Calculated properties

Q: What does vdW-DF-cx give for gold incorporated on the tellurium sublattice in rhombohedral TeO3 [R-3c] (x_Au = 25%)?
A: The calculated largest energy gap near the Fermi level is 1.153 eV and the calculated gap between the highest occupied and lowest unoccupied levels is 0.000 eV.
When undoped TeO3 (VF3-type rhombohedral (phase I, beta-TeO3), R-3c) is measured, the band gap is 3.25 eV (powder).